SrPb2MgNb2O9 [#164] by MACE-MPA-0 (machine-learned potential) => formation enthalpy -2.5 eV/atom
ordered W0.5Mo0.5O3 [#26], sheet, number of layers: 1 by rev-vdW-DF2 (remark: doubtful) => electron affinity 7.8 eV
NiSb2 [Pnnm], (010) surface, 12.6 Å film by DFT (PBEsol) => work function 4.5 eV
NbVO5 [Cm], (010) surface, 3.7 Å film by DFT-LDA => calculated E_gap 2.1 eV
ZrSnS4 [#74] by DFT (r2SCAN) => calculated E_gap 0.7 eV
HfZr2N3 [#139], (110) face, d_slab = 6.9 Å by rev-vdW-DF2 => N(E) within ~0.2 eV of EF 0.342 states/eV per atom
CsKMnH6 [#216] by DFT (PBEsol) => lowest optical-branch frequency at the BZ center (negative for an imaginary mode) 39.26 cm^-1
CoAl2O4 [#227], neutral Co vacancy, periodic cell with 56 atoms by PBE0 => calculated largest gap near EF 2.363 eV, calculated energy gap between occupied and unoccupied states 0.000 eV, net μ_spin per cell 1 Bohr magnetons, largest single-site spin moment (m_max) 2.865 Bohr magnetons [experimental value: CoAl2O4 (Fd-3m): band gap = 3.9 eV (powder, nanostructure, diffuse reflectance)]
ScCu2GaO4 [P-3m1], neutral Ga vacancy, 32-atom cell by hybrid DFT (HSE06) => calculated largest gap near EF 1.876 eV, calculated energy gap between occupied and unoccupied states 0.000 eV, net μ_spin per cell 3 Bohr magnetons, largest single-site spin moment (m_max) 0.280 Bohr magnetons
TiNbCu2 [#99] by DFT (r2SCAN) => formation enthalpy 0.0 eV/atom
trigonal LiNbO3 by DFT-LDA => formation enthalpy -2.9 eV/atom [experimental value: formation enthalpy = -1342 kJ/mol (rhombohedral, powder, 298 K, oxide melt solution calorimetry with thermochemical cycle)]
TiVSi4 [#22], (110) face, d_slab = 6.1 Å by DFT (PBEsol) => N(E) within ~0.2 eV of EF 0.823 states/eV per atom
GeSi8C3 [#156], neutral Si vacancy (site 3 of 8), periodic cell with 36 atoms by DFT (PBE) => N(E) within ~0.4 eV of EF 0.184 states/eV per atom
LaCoAl4 [Pmma], (001) surface, 6.9 Å film by DFT-LDA => work function 3.4 eV
CoNiAl2 [#123], Zn atom occupying a Ni lattice site, on 1 of 8 sublattice sites by DFT (PBE) => N(E) within ~0.4 eV of EF 0.526 states/eV per atom, near-EF spin polarization -4.71 %, largest single-site spin moment (m_max) 0.547 Bohr magnetons
KRbSn2O3 [#166], neutral K vacancy, 28-atom cell, chemical potentials of the pure elements by DFT (PBE) (remark: doubtful: it includes the strain energy of another functional's geometry) => defect formation enthalpy ΔHf 2.4 eV